Computed values

When CaAl4O7 [C2/c] is calculated with BEEF-vdW, the unit-cell parameter a is 12.966 Å, the b is 8.974 Å, the lattice parameter c is 5.511 Å and the β is 105.68 °. In experiments on CaAl4O7 (C2/c), a = 12.886, b = 8.883, c = 5.442 Å (295 K, powder X-ray diffraction, on the paper's own axes).
We ran PBE+D3 on monoclinic Tl2BiP2S7 [No. 15] (remark: D3 may have made this false) and found that its atomic volume is 25 Å^3/atom. As measured, it has a volume of 25.30 Å³/atom (175 K, diffraction).
We ran AM05 on buetschliite (K2Ca(CO3)2) and found that its atomic volume is 14 Å^3/atom. As measured, K2Ca(CO3)2 (R-3m) has a volume of 13.83 Å³/atom (diffraction).
When orthorhombic CsSnI3 [No. 62] is calculated with rev-vdW-DF2 (remark: it relaxed far from the starting structure), the calculated E_g^dir is 0.87 eV.
We ran optB86b-vdW on tetragonal CoSb2O6 [No. 136] and found that its unit-cell parameter a is 4.685 Å and its lattice parameter c is 9.451 Å. As measured, it has a = 4.649, c = 9.276 Å (powder, neutron diffraction).
When phenakite-type Li2BeF4 is calculated with PBEsol, the calculated band gap is 7.7 eV.
We ran rev-vdW-DF2 on C11b Hf2Cu and found that its ΔE_f is -0.2 eV atom⁻¹.
We ran BLYP on BaMn2P2 [I4/mmm] and found that its elastic modulus C33 is 81.4 GPa, its elastic modulus C44 is 21.2 GPa and its elastic modulus C66 is 35.3 GPa.
We ran r²SCAN+rVV10 on tetragonal ZrAu2 [No. 139] and found that its atomic volume is 19 Å^3/atom.
When D88 Ti5Si3 is calculated with r²SCAN+D4, the shear modulus (isotropic average) is 104 GPa, the Young's modulus of a randomly oriented polycrystal is 254 GPa, the aggregate Poisson's ratio is 0.218, the elastic modulus C11 is 306 GPa, the elastic modulus C12 is 118 GPa and the elastic modulus C13 is 55.5 GPa. When Ti5Si3 (P63/mcm) is measured, the shear modulus is 96 GPa (single crystal, Hill average of elastic constants measured by resonance), the Young's modulus is 234 GPa (single crystal, Hill average of elastic constants measured by resonance), the Poisson's ratio is 0.22 (hexagonal D88 (Mn5Si3 type), single crystal, derived from measured single-crystal elastic constants), the C11 is 285 GPa (hexagonal Ti5Si3, 298 K), the C12 is 106 GPa (single crystal, rectangular parallelepiped resonance) and the C13 is 53 GPa.
When orthorhombic Cu2CdGeS4 is calculated with r2SCAN, the cohesive energy E_coh is 3.59 eV atom⁻¹.
We ran LDA on cubic MgS [No. 216] and found that its atomic volume is 22 Å^3/atom. In experiments on MgS (Fm-3m), the volume is 17.61 Å³/atom (diffraction).
We ran HSEsol on orthorhombic La4Ni3O10 [No. 64] and found that its magnetic moment per atom is 0.2 μB/atom.
We ran r²SCAN0 on MgAl2O4 spinel [No. 227] and found that its highest phonon frequency as q → 0 including the nonanalytic term is 884 cm^-1.
When rhombohedral KIO3 [R3m] is calculated with r²SCANh, the atomic volume is 18 Å^3/atom. In the lab, KIO3 (P1) shows a volume of 17.76 Å³/atom (diffraction).
When zinc-blende GaSb [No. 216] (structure relaxed with r2SCAN+rVV10) is calculated with QSGW, the calculated band gap is 1.2 eV. In experiments on it, the band gap is 0.7 eV (cubic, 300 K).
When monoclinic Hg3Se2Br2 [No. 12] (structure relaxed with r2SCAN+rVV10) is calculated with G0W0@r²SCAN, the calculated E_g^dir is 2.83 eV. In experiments on it, the band gap is 2.22 eV (direct).
We ran r²SCAN+rVV10 on monoclinic HfB2O5 [No. 14] and found that its ΔE_f is -3.1 eV atom⁻¹.
When CuP2 [P21/c] is calculated with optB88-vdW, the ΔE_f is -0.1 eV atom⁻¹. Measurements on CuP2 (P21/c) find a formation enthalpy of -121 kJ/mol (298 K).
We ran r2SCAN on cubic Y3Ga5O12 [No. 230] and found that its P-wave velocity is 7.13 km/s, its transverse sound velocity is 3.93 km/s and its Θ_D is 575 K. When it is measured, the Debye temperature is 585 K (garnet, from elastic constants).
We ran r2SCAN on tetragonal Cu2ZnSnS4 [No. 82] and found that its unit-cell parameter a is 5.412 Å and its lattice parameter c is 10.824 Å. As measured, Cu2ZnSnS4 (I-4) has a = 5.455, c = 10.88 Å.
We ran MS2 on NiSO4 [Cmcm] and found that its ΔE_f is -1.3 eV atom⁻¹. As measured, it has a formation enthalpy of -873.6 kJ/mol (298 K).
When monoclinic CaSi2O5 is calculated with PBEsol, the atomic volume is 10 Å^3/atom. Measurements on CaSi2O5 (C2/c) find a volume of 10.00 Å³/atom (diffraction).
We ran RPA on cubic HoIr [No. 221] (at the r²SCAN equilibrium geometry) and found that its ΔE_f is -0.9 eV atom⁻¹. Measurements on it find a formation enthalpy of -161 kJ/mol (298 K, high temperature calorimetry).
We ran LDA on filled skutterudite CeRu4Sb12 and found that its magnetic moment per atom is 0.0 μB/atom.
We ran r²SCAN+D3 on LiSrAlF6 (LiSAF) and found that its bulk modulus is 68 GPa.
We ran r²SCAN0 on corundum-type Mg4Ta2O9 [P-3c1] (remark: of the electrons alone, at long wavelengths) and found that its index of refraction is 1.83 and its double refraction is 0.0179.
When SrGeO3 [Pm-3m] is calculated with PBE0, the atomic volume is 11 Å^3/atom. When SrGeO3 (C2/c) is measured, the volume is 15.91 Å³/atom (293 K, diffraction).
We ran PBE on HoPt3 [Pm-3m] and found that its atomic volume is 17 Å^3/atom. Experiment gives it a volume of 16.78 Å³/atom (diffraction).
When rutile-type RuO2 is calculated with r²SCAN+D3, the spin magnetic moment of Ru is 0.74 μ_B.
When orthorhombic K4Nb6O17 [No. 33] is calculated with revPBE+D3, the highest phonon frequency as q → 0 including the nonanalytic term is 918 cm^-1.
When orthorhombic I [Cmce] (on the r2SCAN+rVV10 structure) is calculated with CAM-B3LYP, the calculated E_g^dir is 4.66 eV. Experiment gives I (Cmce) a band gap of 1.3 eV.